{"formula": "Pd2In", "sg": "Fd-3m", "xc": "PBEsol", "lowest zone-centre optic mode frequency (negative when imaginary) [cm⁻¹]": -68.71}
{"formula": "CoNi3", "sg": "R-3m", "measured": "CoNi3 (alloy, Fm-3m): ordered moment 1.9 μB (for Co, neutron diffuse scattering)", "xc": "r2SCAN+rVV10", "density of electronic states g(E) within roughly 0.2 eV on either side of the Fermi level [states/eV per atom]": 1.053, "avg. Fermi velocity vF [10⁵ m/s]": 3.482, "spin polarization near the Fermi level [%]": -73.52, "maximum site-projected spin moment [μ_B]": 1.933}